formula  case  functional  lowest Γ-point phonon frequency excluding acoustic modes (imaginary reported as negative) [cm-1]  average κL at 300 K [W/(m·K)]  κ_lat ⊥ c at 300 K [W/(m·K)]  c-axis lattice thermal conductivity at 300 K [W/(m·K)]  average lattice thermal conductivity of the isotopically pure crystal at 300 K [W/(m·K)]  expt.
fluorite thorium dioxide  -0.75% uniaxial strain along [111]  DFT (PBEsol)  282.7  17.94  17.78  18.26  17.96  unstrained ThO2 (Fm-3m): thermal conductivity 14 W/(m K) (300 K), thermal conductivity 0.126 W/(cm K) (ceramic, 342.1 K, hot pressed, bulk density 9.58 g/cm3, platinum alloy glaze); unstrained ThO2 (cubic, Fm-3m): thermal conductivity 10 W/(m K) (ceramic, 293 K)